Simulation summary

- Bi1 Sb3 Se1 Te5, sheet, +2% in-plane uniaxial strain perpendicular to the shortest lattice vector: HSE06@PBE calculated band gap 1.0 eV
- trigonal Nb1 Se6 Te2 Zr3 [P3m1], same cell size and shape as NbMo₃Se₆Te₂: HSE06+D3(BJ) calculated band gap 0.0 eV
- orthorhombic Mg6 Pb2 S1 Se4 Te3 [Fmm2], (001) plane strained biaxially by -1%: HSE calculated band gap 1.9 eV
- tetragonal Ag1 Cr1 Nb2 [P4/mmm]: vdW-DF3-opt2 calculated band gap 0.0 eV
- TiTaNiAl5 [P4/mmm]: TM calculated band gap 0.0 eV
- trigonal Pt5 S3 Se6 Te1 [P3m1], (0001) plane strained biaxially by +2.25%, remaining dimensions unchanged: r2SCAN+D3(BJ) calculated band gap 0.0 eV
- C6H16B2Cl4N2 [P-1], +1.5% biaxial strain in the (001) plane: DFT-LDA calculated band gap 5.9 eV
- rhombohedral O3 Pb2 [R3̄]: vdW-DF3-opt2 calculated band gap 1.2 eV
- tetragonal Au2 Ca1 Se4 [I4₁/a], 1 GPa: DFT-LDA calculated band gap 0.2 eV
- GeBiTe3 [R-3], on the lattice of GeSbTe3: r2SCAN+D3(BJ) calculated band gap 0.6 eV
- trigonal Hf2 S1 Se5 Sn1 [P3m1]: r2SCAN0 calculated band gap 2.0 eV
- TiPdGe [Pnma]: TPSS calculated band gap 0.0 eV
- HgPbF6 [R-3]: GW (G₀W₀@HSE06) calculated band gap 4.5 eV
- tetragonal Cr2 Ta3 [I4/mmm], same cell size and shape as V₃Cr₂: GGA-PBEsol calculated band gap 0.0 eV
- orthorhombic In1 N4 Sc1 Y2 [Cmmm]: PBE0 calculated band gap 2.6 eV
- monoclinic N [C2/c], 4 GPa: DD-r2SCANH calculated band gap 12.8 eV [measured: N2 (Pa-3): optical gap = 8.5 eV (film, 6 K, VUV absorption)]